Simulation summary

GGA-PBEsol run on scandium aluminate (R3c, #161) finished: volume per atom = 9.8 Å³ per atom; vs experiment: ScAlO3 (Pnma): volume 9.30 Å³/atom (diffraction)
LDA run on Al3As2P (P3m1, #156) finished: volume per atom = 21.7 Å³ per atom
GGA-PBEsol run on Bi-IV (Cmce), +0.5% biaxial strain in the (100) plane finished: DOS near E_F (about ±0.2 eV) = 0.559 states/eV per atom, avg. in-plane stress (+ = tension) = 0.362 GPa
CHGNet 0.3.0 (machine-learned potential) run on Al2FeLa3O9 (P4/mmm, #123), uniaxial strain ε = +3% along [001] finished: volume per atom = 11.6 Å³ per atom
GGA-PBEsol run on FeMn2Ni (P4/mmm, #123) (remark: doubtful) finished: DOS near E_F (about ±0.2 eV) = 1.377 states/eV per atom, Fermi-surface average of v_F = 2.643 10⁵ m/s
GGA-PBE run on GeO4Sn, two-dimensional (2D) nanosheet, uniaxial ε = -0.8% along the shortest lattice translation finished: strain energy = 0.780 meV/atom, σ_2D (uniaxial, tensile positive) = -1.002 N/m
EAM (force field) run on Au2Cu (P-3m1, #164), under biaxial strain of +0.75% in the (0001) plane finished: volume per atom = 15.0 Å³ per atom
GGA-PBE run on HfZrSe2Te2, sheet, +6% uniaxial strain along a shortest lattice vector finished: strain energy = 21.52 meV/atom, σ_2D (uniaxial, tensile positive) = 2.644 N/m
GGA-PBE run on FeNi (R-3m, #166), under biaxial strain of +0.5% in the (0001) plane finished: DOS near E_F (about ±0.2 eV) = 0.892 states/eV per atom, Fermi-surface average of v_F = 3.462 10⁵ m/s, degree of spin polarisation around E_F = -50.61 %, largest on-site spin moment = 2.453 μ_B; vs experiment: unstrained FeNi (alloy, Fm-3m): ordered moment 2.6 μB (for Fe, neutron diffuse scattering)
GGA-PBEsol run on HfZrN2 (P-3m1), -0.75% uniaxial strain along [11-20] finished: DOS near E_F (about ±0.2 eV) = 0.279 states/eV per atom
PBE+U run on Rb3PdFeO4 (Cmcm) finished: net magnetic moment μ = 0.00 μB/atom
PET-MAD-S 1.6 (machine-learned potential) run on Mg3SeTe2 (Imm2, #44), uniaxial strain ε = +3% along [100] finished: volume per atom = 31.4 Å³ per atom
BLYP run on AlO3Y (P3m1, #156) (remark: doubtful: it relaxed to a cell whose proportions differ from the given one's by over 8%) finished: volume per atom = 13.6 Å³ per atom; vs experiment: AlO3Y (P63/mmc): volume 12.34 Å³/atom (diffraction)
Tersoff (force field) run on wurtzite GaN (P63mc), -0.75% biaxial strain in the (0001) plane finished: minimum optical phonon frequency ω_min at the Γ point (imaginary modes negative) = 154.4 1/cm
rVV10 run on GeBi3GaTe7 (P3m1) finished: theoretical energy gap = 0.00 eV
GGA-PBE run on InNbCGe (R3m) finished: enthalpy of formation = 0.35 eV/atom
r²SCAN run on GeO4Si (Fmmm, #69), at 8 gigapascals finished: electron band mass = 0.58 mₑ
LDA run on CuPt-ordered InGaP2 (R3m) (remark: without LO-TO splitting) finished: top zone-centre optical mode = 362 1/cm; vs experiment: InGaP2 (alloy, F-43m): highest zone-centre phonon 372 cm⁻¹ (infrared transmission)
rev-vdW-DF2 run on C4Cr3NbTa4 (Pm, #6), strained +1.8% in shear between [001] and [010] finished: DOS near E_F (about ±0.4 eV) = 0.568 states/eV per atom
GGA-PBEsol run on As2GaIn6P5 (I4mm, #107) finished: enthalpy of formation = -0.02 eV/atom
PET-OMat-S (machine-learned potential) run on Ti2TaWAl8 (Imm2) finished: minimum optical phonon frequency ω_min at the Γ point (imaginary modes negative) = 100.5 1/cm
vdW-DF-C09 run on cubic PTO finished: volume per atom = 12.2 Å³ per atom; vs experiment: PbTiO3 (P4mm): volume 12.67 Å³/atom (158 K, diffraction)
r2SCAN+D3(BJ) run on BaCaO6Zr2 (Cmmm, #65) finished: volume per atom = 14.0 Å³ per atom
PET-OMat-S (machine-learned potential) run on PdPtCo2O4 (C2/m), +3% uniaxial strain along [001], other dimensions held finished: strain energy = 7.838 meV/atom, uniaxial stress σ (positive in tension) = 7.710 GPa